First-principles data

| Crystal | Space group | System | Method | Result | observed |
|---|---|---|---|---|---|
| L10 NiFe | P4/mmm, no. 123 | +2.4% biaxial strain in the (001) plane, other dimensions held | GGA-PBEsol | net spin moment 1.6 Bohr magnetons per atom | unstrained Fe0.5Ni0.5 (alloy, Fm-3m): saturation moment per atom = 1.69 μB (experimental value quoted from Swartzendruber et al.) |
| LiGaNCl | R3m, no. 160 | - | HSE06@PBE | calculated band gap E_g 3.6 eV | - |
| Co3PtSi4 | R3, no. 146 | +2.25% shear strain between [11-20] and [0001] | PET-OMat-S (machine-learned potential) | ΔE vs. the undeformed cell 1.305 meV atom⁻¹; shear component of the stress tensor 1.582 GPa | - |
| V2H | C222, no. 21 | - | PET-MAD-S 1.6 (machine-learned potential) | G_H 31.27 GPa; E_Hill 88.44 GPa; Poisson's ratio (Voigt–Reuss–Hill average) 0.414; polycrystalline P-wave velocity 6.032 km/s; transverse acoustic velocity v_T in polycrystalline form 2.311 km/s; θ_D from elastic constants 365.6 K | - |
| NbWGe2Si2 | Cm | +2% biaxial strain in the (001) plane, other dimensions held | SevenNet-l3i5 (machine-learned potential) | ΔE vs. the undeformed cell 14.42 meV atom⁻¹; average in-plane normal stress (+ tensile, − compressive) 7.316 GPa | - |
| CoSO4 | Cmcm, no. 63 | spins ferromagnetic | GGA-PBE | largest local spin magnetic moment μ_spin 2.579 Bohr magnetons | CoSO4 (CrVO4 type, Cmcm): ordered moment = 3.3 μB (for Co) |
| cubic SrTiO3 | Pm-3m, no. 221 | +4.5% biaxial strain in the (001) plane | GGA-PBEsol | theoretical density 4.829 g/cc; nearest-neighbor distance averaged over all atoms 2.133 angstrom; min. Sr–1NN distance 2.787 angstrom; d_max from Sr to its first coordination shell 2.879 angstrom; out-of-plane strain ε_⊥ for the (001) orientation -2.286 % | unstrained SrTiO3 (Pm-3m): density = 5.1 g/cm³ (synthetic, specific gravity) |
| FeAlO3 | R32, no. 155 | at 4 GPa | GGA-PBEsol | V/N 9 Å3/atom | FeAlO3 (Pna21) at ambient pressure: volume = 9.85 Å³/atom (298 K, diffraction) |
| Ag3Cu3Sn2 | Pm, no. 6 | +1.6% uniaxial strain along [001], other dimensions held | GGA-PBEsol | mean density of states in a window of roughly ±0.4 eV centred on E_F 0.264 states/eV per atom; ΔE vs. the undeformed cell 1.635 meV atom⁻¹; uniaxial stress (tension positive) 2.181 GPa | - |
| Sc5AlN6 | C2/m, no. 12 | +0.5% uniaxial strain along [100] | MACE-MPA-0 (machine-learned potential) | V/N 11 Å3/atom | - |
| InGaAlP3 | P3m1 | - | GGA-PBEsol | calculated band gap E_g 1.1 eV | - |
| Lu2GaAlO6 | Cm | - | SevenNet-0 (machine-learned potential) | lowest zone-center optical phonon frequency (negative if imaginary) 79.35 cm^-1 | - |